Computed values

When Zn incorporated on the Sn sublattice (ZnSn) in Ca2SnO4 (calcium orthostannate) (Pbam, orthorhombic) (1-in-4 replacement) is calculated with AM05 (remark: doubtful: the moment doesn't fit the electron count, so bands are partly filled on this k-mesh), the calculated width of the largest electronic gap close to E_F is 2.610 eV and the calculated ε(lowest unoccupied) − ε(highest occupied) is 0.000 eV. Experiment gives undoped Ca2SnO4 (Pbam) a band gap of 5.05 eV.
When B substituting for Ga (site 1 of 3) in Sc2In3Ga3N8 (P3m1) (1 in 12) is calculated with DD-RSH-CAM, the calculated width of the largest electronic gap close to E_F is 1.617 eV and the calculated ε(lowest unoccupied) − ε(highest occupied) is 1.617 eV.
When Zn incorporated on the Al sublattice (ZnAl) (next to 2 As and 2 P) in Ga3Al4P2As5 (I-4m2, tetragonal) (1-in-8 replacement) is calculated with LDA, the calculated width of the largest electronic gap close to E_F is 0.930 eV and the calculated ε(lowest unoccupied) − ε(highest occupied) is 0.000 eV.
When a neutral Te monovacancy (VTe) in Tl2ZnSiTe4 (I-42m, tetragonal) (cell size N_atoms = 32) is calculated with r2SCAN, the calculated width of the largest electronic gap close to E_F is 0.753 eV and the calculated ε(lowest unoccupied) − ε(highest occupied) is 0.753 eV.
When a neutral P vacancy (site 5 of 7) in Ga6Al2P7Sb (P1) (32-atom cell) is calculated with HSE06, the calculated width of the largest electronic gap close to E_F is 0.298 eV, the calculated ε(lowest unoccupied) − ε(highest occupied) is 0.298 eV, the cell spin magnetic moment is 1 μB and the maximum site-projected spin moment is 0.155 μB.
We ran HISS on Zr incorporated on the Th sublattice (ZrTh) in ThNF (thorium nitride fluoride) (R-3m, rhombohedral) (1-in-8 replacement) and found that its calculated width of the largest electronic gap close to E_F is 3.757 eV and its calculated ε(lowest unoccupied) − ε(highest occupied) is 3.757 eV. As measured, undoped ThNF (R-3m) has a band gap of 3.0 eV (approximate experimental value).
We ran PBE0 on Al substituting for In in In2Ga5Sb7 (P1) (1 in 4) and found that its calculated width of the largest electronic gap close to E_F is 1.498 eV and its calculated ε(lowest unoccupied) − ε(highest occupied) is 1.498 eV.
When Mg2AgF5 (Cmcm, orthorhombic) is calculated with LC-ωPBE, the calculated width of the largest electronic gap close to E_F is 10.09 eV and the calculated ε(lowest unoccupied) − ε(highest occupied) is 10.09 eV.
When orthorhombic antimony triselenide is calculated with rev-vdW-DF2, the calculated width of the largest electronic gap close to E_F is 0.784 eV and the calculated ε(lowest unoccupied) − ε(highest occupied) is 0.784 eV. In the lab, it shows a band gap of 1.2 eV (orthorhombic).
When a neutral O monovacancy (VO) in Ge2OF4 (Cc, monoclinic) (cell size N_atoms = 28) is calculated with r2SCAN+rVV10, the calculated width of the largest electronic gap close to E_F is 3.879 eV and the calculated ε(lowest unoccupied) − ε(highest occupied) is 3.879 eV.
We ran HSE06 on a neutral O vacancy (site 3 of 3) in Sr3La4O9 (R3) (32-atom cell) and found that its calculated width of the largest electronic gap close to E_F is 3.009 eV and its calculated ε(lowest unoccupied) − ε(highest occupied) is 0.593 eV.
When a neutral Hg interstitial in MgCd2HgS4 (Pm) (32-atom cell) is calculated with HISS, the calculated width of the largest electronic gap close to E_F is 2.132 eV and the calculated ε(lowest unoccupied) − ε(highest occupied) is 2.132 eV.
We ran GW (G₀W₀@r2SCAN) on neutral antisite Si on the Ge sublattice (SiGe) (site 3 of 3) in ordered Ge0.1875Si0.8125 (Pmm2, orthorhombic) (cell size N_atoms = 32) and found that its calculated width of the largest electronic gap close to E_F is 1.042 eV and its calculated ε(lowest unoccupied) − ε(highest occupied) is 1.042 eV.
When Ga2Al5As2Sb5 (R3m, rhombohedral) is calculated with HISS, the calculated width of the largest electronic gap close to E_F is 1.259 eV and the calculated ε(lowest unoccupied) − ε(highest occupied) is 1.259 eV.
We ran HSE06 on a neutral Te vacancy (site 4 of 6) in SnGe2Te3 (Cm) (36-atom cell) and found that its calculated width of the largest electronic gap close to E_F is 0.521 eV and its calculated ε(lowest unoccupied) − ε(highest occupied) is 0.521 eV.
When Al incorporated on the Cd sublattice (AlCd) in Mg4CdZnS6 (P2/m, monoclinic) (1-in-4 replacement) is calculated with TM, the calculated width of the largest electronic gap close to E_F is 1.767 eV and the calculated ε(lowest unoccupied) − ε(highest occupied) is 0.000 eV.